| formula | symmetry | system | theory | remark | net magnetization [μB/atom] | experiment |
|---|---|---|---|---|---|---|
| trigonal MnNi3Ga2 | P-3m1 | biaxially strained by +0.75% in the (0001) plane | HSEsol | - | 0.97 | - |
| Mn2CoZn | P4mm | -0.75% biaxial strain in the (100) plane | mBEEF | - | 2.25 | - |
| Ti3Cu2Al3 | P3m1 | - | hybrid DFT (HSE06) | - | 0.34 | - |
| C15 YNi2 | - | calculated on the CmNi2 crystal lattice | LDA (VWN) | - | 0.00 | - |
| K2BaMnBr6 | P-3m1 | - | hybrid DFT (HSE06) | - | 0.50 | - |
| rhombohedral CaCe2ZrO6 | R-3 | - | HISS | - | 0.20 | - |
| Ba2CrTeO6 | Fm-3m | - | DFT (LDA) | - | 0.35 | - |
| Ba2FeAgO6 | Fm-3m | - | MS-PBEl | not the ground state | 0.32 | - |
| hexagonal Fe3Pt3Sb2As | P-6 | - | MS0 | - | 0.90 | - |
| cubic VPt3 | Pm-3m | - | optB88-vdW | - | 0.31 | saturation moment per atom = 0.025 μB (4.2 K, high-field magnetization to 150 kOe) |
| trigonal SrMoF6 | P312 | biaxially strained by -0.8% in the (11-20) plane | DFT (PBEsol) | - | 0.25 | - |
| trigonal MnTaGaC | P-3m1 | - | DFT (r2SCAN) | - | 0.60 | - |
| cubic TaVMoCu | F-43m | - | DFT (PBEsol) | - | 0.05 | - |
| orthorhombic AuNi5 | Cmmm | - | vdW-DF-cx | - | 0.45 | - |
| CrIr3 | Pm-3m | -0.75% biaxial strain in the (110) plane | LDA (VWN) | - | 0.28 | - |
| rhombohedral Pt2Ni3 | R-3m | - | DFT (PBEsol) | - | 0.52 | - |
| Fe3GaAl2 | P4/mmm | -2.4% biaxial strain in the (001) plane | DFT (LDA) | - | 0.00 | - |
| BaIrPdO6 | P312 | -2.4% biaxial strain in the (0001) plane, other dimensions held | BLYP | - | 0.33 | - |
| rhombohedral Er2BiTe | R-3m | external pressure of 1.5 GPa | DFT (r2SCAN) | doubtful: the run may have ended in a false, metastable or unconverged electronic or spin state | 1.27 | - |
| zircon dysprosium orthovanadate | - | - | HISS | - | 0.83 | - |
| tetragonal VRh2Ni | P4/mmm | cell parameters taken from TiRh2Ni | DFT (PBEsol) | - | 0.00 | - |
| α-oxygen (O) | - | - | BLYP+D3 | - | 1.00 | - |
| tetragonal MoFe2AlN | P4/mmm | - | mBEEF | - | 0.79 | - |
| orthorhombic ScZrCo2 | Cmmm | - | hybrid DFT (HSE06) | - | 0.29 | - |
| trigonal Fe2Co | P-3m1 | biaxially strained by +3% in the (0001) plane | DFT (r2SCAN) | - | 2.45 | - |
| tetragonal Fe2CoPtNi2 | P4mm | biaxially strained by -1.6% in the (110) plane | hybrid DFT (HSE06) | doubtful: it relaxed to a cell whose proportions differ from the given one's by over 8% | 1.76 | - |
| tetragonal TmBi2O4Br | P4/mmm | biaxially strained by -1.5% in the (001) plane | HISS | doubtful: the run may have ended in a false, metastable or unconverged electronic or spin state | 0.25 | - |
| Co5Ir | C2/m | - | DFT (r2SCAN) | - | 1.73 | - |
| WRe3S6Te2 | P3m1 | - | r2SCAN+rVV10 | - | 0.13 | - |
| tetragonal SrMnGe | P4/nmm | - | WC | - | 0.72 | - |
| trigonal InMnGaF6 | P312 | - | AM05 | - | 0.56 | - |
| rhombohedral europium(III) oxychloride | R-3m | - | DFT (r2SCAN) | - | 2.00 | - |